| crystal | space group | case | method | remark | result | measured |
|---|---|---|---|---|---|---|
| A15 Nb3Sn | Pm-3n | As substituting for Nb, 1 in 24 | AM05 | - | density of states within about 0.4 eV of the Fermi level 0.965 states/eV per atom | - |
| CoKCl3 | #194 | (10-10) surface, 17.7 Å thick | hybrid DFT (HSE06) | - | largest spin moment on one atom 2.711 μB | - |
| Cu2NiSr | #160 | neutral Vac_Sr defect, 32-atom supercell, elemental reference states | DFT (r2SCAN) | - | formation energy 2.72 eV | - |
| In2Ge2O7 | #227 | Ca_In defect, 1/8 substitution | DFT (r2SCAN) | - | net spin moment of the cell 1 μB; largest spin moment on one atom 0.076 μB | - |
| Ba2Pt6SnGe | C2/m | neutral Pt vacancy (site 1 of 2), 30-atom cell | DFT (r2SCAN) | - | mean outward shift of the defect site's first shell of neighbours -0.006 Å; largest shift of a host atom 0.169 Å | - |
| AgPd3 | #194 | - | SOGGA | - | density of states within about 0.2 eV of the Fermi level 1.175 states/eV per atom | - |
| Al2Rh3Mo | #123 | (110) surface, 4.0 Å thick | DFT (r2SCAN) | doubtful | density of states within about 0.2 eV of the Fermi level 0.942 states/eV per atom | - |
| ZrHf3O8 | #121 | Bi_Zr defect, 1/5 substitution | hybrid DFT (HSE06) | - | calculated widest gap near the Fermi level 3.497 eV; calculated gap between filled and empty levels 1.059 eV; net spin moment of the cell 1 μB; largest spin moment on one atom 0.208 μB | - |
| PtY3Mg3Si2 | #189 | - | SCAN+rVV10 | doubtful: it includes the strain energy of another functional's geometry | formation energy -0.90 eV/atom | - |
| 4Hc-TaSe2 | #186 | - | r2SCAN+D3(BJ) | - | lattice constant a 3.447 Å; lattice constant c 25.65 Å | a = 3.434 Å (4Hc) |
| Co6BPb2 | #225 | - | DFT (PBEsol) | - | formation energy 0.18 eV/atom | - |
| Y6Sb2As3Te | #2 | neutral Te_i defect, 36-atom supercell, elemental reference states | r2SCAN+SOC | doubtful: it includes the strain energy of another functional's geometry | formation energy 3.15 eV | - |
| ZrHfSSe3 | #10 | neutral Vac_Se defect (site 3 of 3), 24-atom supercell, elemental reference states | rVV10 | - | formation energy 3.45 eV | - |
| In6P5Sb | #156 | - | M06-2X | - | calculated widest gap near the Fermi level 2.336 eV; calculated gap between filled and empty levels 2.336 eV | In6P5Sb (alloy, F-43m): band gap 1.03 eV (film, 10 K, fit to optical absorption spectrum) |
| Zn3S2Te | #44 | (100) surface, 9.9 Å thick | DFT-LDA | - | ionization energy 5.91 eV | - |
| Co3Ta2Si | #194 | (10-10) surface, 8.3 Å thick | r2SCAN+rVV10 | - | density of states within about 0.2 eV of the Fermi level 1.009 states/eV per atom | - |
| Sn2Lu | - | thin (001)-oriented layer, thickness ≈ 8 Å | DFT-LDA | - | density of states within about 0.2 eV of the Fermi level 0.526 states/eV per atom | - |
| Hf2STe3 | #12 | neutral Vac_S defect, 36-atom supercell | r2SCAN+D3(BJ) | - | density of states within about 0.4 eV of the Fermi level 0.301 states/eV per atom | - |
| Cu2Ba2O3 | #12 | - | MACE-MPA-0 (machine-learned potential) | - | shear modulus (Hill average) 15.56 GPa; Young's modulus (Hill average) 41.97 GPa; Poisson's ratio (Hill average) 0.349; longitudinal speed of sound in a polycrystal 3.714 km/s; transverse speed of sound in a polycrystal 1.788 km/s; elastic Debye temperature 213.8 K | - |
| Mn2SCl2 | #12 | neutral Vac_S defect, 30-atom supercell | optB88-vdW | - | calculated widest gap near the Fermi level 0.565 eV; calculated gap between filled and empty levels 0.565 eV | - |
| Ni6BSn2 | #225 | - | vdW-DF3-opt1 | - | calculated band gap 0.00 eV | - |
| AlW | #227 | (001) surface, 10.9 Å thick | DFT (PBEsol) | - | surface energy 2.73 J/m2 | - |
| Cu2CeLiP2 | - | thin (11-20)-oriented layer, about 8 Å thick, with lutetium in place of the outermost cerium | hybrid DFT (HSE06) | - | largest spin moment on one atom 0.971 μB | - |
| NiRbBr3 | #194 | - | SCAN+rVV10 | not the ground state | largest spin moment on one atom 1.553 μB | - |
| Zr4HfC4N | #139 | - | r2SCAN+SOC | doubtful: it includes the strain energy of another functional's geometry | formation energy -1.28 eV/atom | - |
| Mn2Sn3O8 | C2/m | - | DFT (PBEsol) | without LO-TO splitting | highest zone-center phonon frequency 614 cm-1 | - |
| ScSbSe3 | #11 | ultrathin sheet, 1-layer slab | HSE06+D3 | - | calculated band gap 1.29 eV | - |
| Nb8Ti | #139 | Mo_Nb defect (next to 6 Nb and 2 Ti), 1/24 substitution | DFT (PBEsol) | - | substitution energy -0.25 eV | - |
| Ni2MoSi2 | #127 | (100) surface, 16.8 Å thick | hybrid DFT (HSE06) | doubtful: it includes the strain energy of another functional's geometry | surface energy 2.60 J/m2 | - |
| VRb2Se5 | #5 | (001) surface, 9.8 Å thick | r2SCAN+rVV10 | not the ground state | ionization energy 4.28 eV | - |
| GaMg2 | #194 | (0001) surface, 14.4 Å thick | DFT (PBEsol) | - | density of states within about 0.2 eV of the Fermi level 0.386 states/eV per atom | - |
| AuV8 | #139 | (101) surface, 11.6 Å thick | hybrid DFT (HSE06) | - | calculated band gap 0.00 eV | - |